Calculated properties

Compound & Space group & experiment & Theory & Volume [Å³/atom] \\
\hline
NbGaSn2 & I-42d & - & r2SCAN+rVV10 & 22.0 \\
YTiRuO$_{6}$ & P1 & - & r2SCAN meta-GGA & 12.6 \\
Fe$_{2}$Ga & Immm & - & r2SCAN meta-GGA & 12.4 \\
Zn$_{2}$SnAs$_{2}$I$_{2}$ & P$\bar{4}$m2 & - & r2SCAN+rVV10 & 29.7 \\
Sc2InP & P63/mmc & - & r2SCAN meta-GGA & 22.1 \\
Si3As4O12 & R3c & - & r2SCAN+rVV10 & 16.3 \\
RhBe$_{8}$Ga & R$\bar{3}$m & - & r2SCAN meta-GGA & 9.3 \\
Be$_{3}$SeS$_{2}$ & Cmc2$_{1}$ & - & HSE06 hybrid DFT & 15.2 \\
PbLa2ZnS5 & I4/mcm & - & r2SCAN meta-GGA & 23.6 \\
YZrNbB$_{6}$ & R3m & - & r2SCAN meta-GGA & 10.4 \\
CaPo & P6$_{3}$/mmc & - & r2SCAN+rVV10 & 34.5 \\
Ga & Pnnm & Ga (Cmcm): volume 18.63 Å³/atom (220 K, diffraction) & r2SCAN meta-GGA & 19.3 \\
BaTi2O5 & Cmcm & BaTi2O5 (C2): volume 12.70 Å³/atom (293 K, diffraction) & r2SCAN meta-GGA & 12.8 \\
Pd$_{5}$AgHg$_{2}$ & P4/mmm & - & r2SCAN meta-GGA & 16.5 \\
Tl$_{2}$Sb$_{2}$O(PO$_{4}$)$_{2}$ & P1 & - & r2SCAN meta-GGA & 18.8 \\
Rb$_{12}$Th$_{6}$P$_{2}$Se$_{17}$ & P1 & - & r2SCAN+rVV10 & 33.9 \\